Crystal  Symmetry  Case  Theory  Remark  Result  lab value
HfZr2TiO8  Pm  -1.5% biaxial strain in the (001) plane  DFT (PBEsol)  -  longest center-to-vertex distance in the Ti coordination polyhedron 1.988 angstrom; strain perpendicular to the (001) plane 2.403 %  -
β-quartz silicon dioxide  -  -  DFT (PBEsol)  -  calculated minimum vertical band gap 5.733 eV  SiO2 (P42/mnm): optical gap 8.75 eV (single crystal, 290 K, optical absorption threshold)
Zn2V2SiO7  P-421m  -  PBE+U  -  total magnetic moment per atom 0.00 Bohr magnetons per atom  -
monoclinic TiRuO4  P21/c, No. 14  +3.38% shear deformation between [001] and [010]  DFT (PBEsol)  -  mean NN distance 1.958 angstrom; smallest first-neighbour distance of titanium 1.952 angstrom; longest center-to-vertex distance in the Ti coordination polyhedron 2.044 angstrom  -
orthorhombic ordered Si0.5Ge0.5  Pmma, No. 51  +3.6% shear deformation between [010] and [100]  MACE-MPA-0 (machine-learned potential)  without LO-TO splitting  highest Γ-point phonon frequency 413 1/cm  Si0.5Ge0.5 (diamond-type random alloy, Fd-3m): highest zone-centre phonon 490 cm⁻¹ (film, 300 K, Raman scattering)
trigonal Ga3P2As  P3m1, No. 156  (0001)-plane biaxial strain: +0.8%  GLLB-SC  -  hole effective mass (harmonic mean over directions) 0.196 m₀  -
trigonal In2Ga3AlN6  P3m1, No. 156  -  DFT (r2SCAN)  -  lowest zone-center optical phonon frequency (negative if imaginary) 57.49 1/cm  -
Sr2ZrTiO6  Amm2  started as Amm2  rigid-ion Morse (force field)  doubtful  bulk modulus B0 175 GPa  -